211 MAX phase V2AlC: theory against experiment

Formation energy
- measured: -188.3 kJ/mol, or -0.4879 eV/atom (formation enthalpy, 298 K, from measured equilibrium temperature)
- calculated, PET-OMAD-S (machine-learned potential): -0.583 eV/atom
- calculated, PBE+D3: -0.531 eV/atom
- calculated, SCAN: -0.583 eV/atom
- calculated, revPBE+D3: -0.523 eV/atom
- calculated, r2SCAN: -0.59 eV/atom
- calculated, LDA: -0.582 eV/atom
- calculated, PBEsol: -0.58 eV/atom
- calculated, OFR2: -0.586 eV/atom
- calculated, BLYP: -0.481 eV/atom
- calculated, HSE06: -0.618 eV/atom
- calculated, LAK: -0.513 eV/atom
- calculated, vdW-DF3-opt2: -0.559 eV/atom
- calculated, revTPSS: -0.571 eV/atom
- calculated, PBE: -0.539 eV/atom

Debye temperature
- measured: 681 K (211 MAX phase, calorimetric)
- measured: 658 K (polycrystal, calorimetric, low-temperature heat capacity)
- measured: 696 K (polycrystal, from elastic constants, ultrasonic speeds of sound)
- calculated, optB88-vdW: 738 K
- calculated, revPBE+D3: 787 K
- calculated, HSE06: 764 K
- calculated, r2SCAN: 763 K
- calculated, vdW-DF-cx: 761 K
- calculated, PBE: 748 K
- calculated, r2SCANh: 768 K
- calculated, PBE0: 786 K
- calculated, PBEsol: 769 K
- calculated, AM05: 773 K
- calculated, BLYP: 706 K
- calculated, optB86b-vdW: 753 K
- calculated, LAK: 764 K
- calculated, LDA: 781 K

Young's modulus
- measured: 283 GPa (211 MAX phase)
- calculated, r2SCAN+D3: 345 GPa
- calculated, MS2: 330 GPa
- calculated, OFR2: 328 GPa
- calculated, HSE06: 337 GPa
- calculated, r2SCANh: 339 GPa
- calculated, PBE0: 356 GPa
- calculated, vdW-DF2: 276 GPa
- calculated, PBE: 317 GPa
- calculated, BEEF-vdW: 316 GPa
- calculated, r2SCAN: 333 GPa
- calculated, HSE06+D3: 366 GPa
- calculated, PBEsol: 338 GPa
- calculated, AM05: 341 GPa
- calculated, LDA: 352 GPa

Lattice constant c
- measured: 13.1 Å (MAX phase, single crystal)
- measured: 13.14 Å (powder, XRD)
- measured: 13.19 Å (MAX phase)
- measured: 13.13 Å (211 MAX, powder)
- calculated, HSE06: 12.99 Å
- calculated, r2SCAN+D3: 13.05 Å
- calculated, OFR2: 13.07 Å
- calculated, r2SCANh: 13.06 Å
- calculated, PBE0: 13.01 Å
- calculated, HSE06+D3: 12.82 Å
- calculated, PBEsol: 13.03 Å
- calculated, r2SCAN: 13.12 Å
- calculated, revTPSS: 13.08 Å
- calculated, PBE: 13.13 Å
- calculated, MS2: 13.06 Å
- calculated, r2SCAN-L: 13.11 Å
- calculated, LDA: 12.89 Å
- calculated, revPBE+D3: 12.92 Å

Poisson's ratio
- measured: 0.2 (211 MAX phase)
- calculated, BEEF-vdW: 0.197
- calculated, vdW-DF-cx: 0.196
- calculated, LDA: 0.197
- calculated, r2SCAN+D4: 0.202
- calculated, PBE: 0.193
- calculated, MS2: 0.203
- calculated, PBE0: 0.204
- calculated, r2SCAN0: 0.222
- calculated, HSE06: 0.213
- calculated, PBEsol: 0.194
- calculated, LAK: 0.204
- calculated, optB88-vdW: 0.199
- calculated, r2SCAN: 0.2
- calculated, vdW-DF3-opt2: 0.197

Density
- measured: 4.87 g/cm³ (theoretical density from lattice parameters)
- measured: 4.81 g/cm³ (polycrystal)
- calculated, r2SCAN: 4.95 g/cm³
- calculated, MS2: 4.97 g/cm³
- calculated, PBE: 4.87 g/cm³
- calculated, r2SCAN+rVV10: 4.97 g/cm³
- calculated, PBEsol: 5.003 g/cm³

Band gap
- measured: 0 eV (MAX phase, a metal, no gap)
- calculated, AM05: 0.00 eV
- calculated, r2SCAN+D3(BJ)-ATM: 0.00 eV
- calculated, HSE06: 0.00 eV
- calculated, optPBE-vdW: 0.00 eV
- calculated, LAK: 0.00 eV
- calculated, r2SCAN: 0.00 eV
- calculated, PBE: 0.00 eV
- calculated, vdW-DF-cx: 0.00 eV
- calculated, rVV10: 0.00 eV
- calculated, r2SCAN+rVV10: 0.00 eV
- calculated, revTPSS: 0.00 eV
- calculated, PBEsol: 0.00 eV
- calculated, BLYP: 0.00 eV
- calculated, LDA: 0.00 eV

Transverse speed of sound
- measured: 4.91 km/s (by ultrasonic pulse echo, on a polycrystal)
- measured: 4.913 km/s (polycrystal, ultrasonic speeds of sound)
- calculated, revPBE+D3: 5.4 km/s
- calculated, optB86b-vdW: 5.23 km/s
- calculated, BEEF-vdW: 5.21 km/s
- calculated, AM05: 5.35 km/s
- calculated, revTPSS: 5.31 km/s
- calculated, vdW-DF-cx: 5.27 km/s
- calculated, PBEsol: 5.32 km/s
- calculated, PBE: 5.22 km/s
- calculated, LDA: 5.36 km/s
- calculated, LAK: 5.33 km/s
- calculated, SCAN: 5.25 km/s
- calculated, r2SCAN: 5.29 km/s
- calculated, rVV10: 5.18 km/s
- calculated, r2SCAN+rVV10: 5.31 km/s

Thermal expansion at 300 K
- measured: 9.4 10⁻⁶/K (211 MAX phase, polycrystal, dilatometry)
- calculated, r2SCAN: 7 10⁻⁶/K
- calculated, r2SCAN, quasi-harmonic to first order: 6.9 10⁻⁶/K

Longitudinal speed of sound
- measured: 7.989 km/s (polycrystal, ultrasonic speeds of sound)
- calculated, PBEsol: 8.63 km/s
- calculated, RPBE: 8.36 km/s
- calculated, PBE+D3: 8.67 km/s
- calculated, BLYP: 8.11 km/s
- calculated, r2SCAN: 8.66 km/s
- calculated, LDA: 8.72 km/s
- calculated, r2SCAN+rVV10: 8.7 km/s
- calculated, revPBE: 8.39 km/s
- calculated, vdW-DF2: 8.1 km/s
- calculated, SCAN: 8.64 km/s
- calculated, optB86b-vdW: 8.52 km/s
- calculated, PBE: 8.47 km/s
- calculated, vdW-DF-cx: 8.58 km/s
- calculated, r2SCAN+D3: 8.75 km/s